DFT results

crystal  symmetry  theory  cell volume per atom [Å³ per atom]  expt.
costibite cobalt antimony sulfide  Pmn2₁  LDA  16.3  volume 17.15 Å³/atom (diffraction)
monoclinic Sn₂Si₄C₅Ge  Cm  PET-OMAD-S (machine-learned potential)  13.5  -
monoclinic lithium zirconate  C2/c  MACE-MPA-0 (machine-learned potential)  10.5  -
tetragonal Al₃NiRhPt  P4mm  PBE  13.5  -
cubic Ga₃ScN₄  Pm-3m  PBE  10.4  -
monoclinic NbTiZr₂Si₄  Pm  PET-MAD-S 1.6 (machine-learned potential)  16.3  -
tetragonal Pt₃W  I4/mmm  PBE  15.5  -
Si3GeO8  Immm  LDA  8.1  -
Co  Fm-3m  SevenNet-l3i5 (machine-learned potential)  10.9  volume 11.17 Å³/atom (diffraction)
monoclinic GaInTeSe  P2/m  PBE  26.5  -
cubic In₄As₃P  P-43m  PBE+D3(BJ)  28.0  -
Al8P4Sb3As  R3m  PBEsol  23.9  -
zircon-type dysprosium vanadate  -  MACE-MPA-0 (machine-learned potential)  13.9  volume 13.42 Å³/atom (diffraction)
monoclinic CdZn₄MgO₆  Cm  PBEsol  12.5  -
tetragonal VTaSc₂O₈  I-4  LDA+U  10.2  -
Ga2AlP2As  P3m1  PBEsol  21.0  -